Calculated properties

Within PW91, tetragonal ordered In0.25Ga0.25Al0.5N (space group #111) is found to have a computed E_gap of 1.79 eV.

tetragonal K1 La1 O6 Sn2 (space group #123) was studied in PBE (remark: doubtful), where its directional harmonic mean hole mass ⟨1/m_h*⟩⁻¹ equals 2.086 m0.

monoclinic Ag2 O5 Si2 (space group #3) was studied in PBE, where its mean distance d_avg of the 4 nearest atoms from the Ag site equals 2.468 Å.

rhombohedral ordered Cs0.5Na0.5F (space group #166) (biaxially strained by +1% in the (0001) plane) was studied in PBE, where its perpendicular strain ε_⊥ along the (0001) normal equals -0.686 %.

Within PBEsol, ferric phosphate-II is found to have a maximum local spin moment of 3.863 Bohr magnetons. Experiment gives FePO4 (Pnma) an ordered moment of 4.15 μB (for Fe, at 2 K, by neutron diffraction, on a powder).

Within PET-OMAD-S (machine-learned potential), cubic thallium monoselenide (TlSe) (space group #225) is found to have a relative energy E_rel (reference: I4/mcm structure) of -7.89 meV/atom.

Within r2SCAN, tetragonal ordered Zr0.5Ti0.5C (space group #123) is found to have an atomic volume of 11.7 A^3/atom.

tetragonal Ge1 Sb2 Se4 (space group #119) was studied in HSE03 (remark: doubtful: the step to a band edge, which was taken from another method's bands, may not hold here), where its computed E_gap equals 0.00 eV.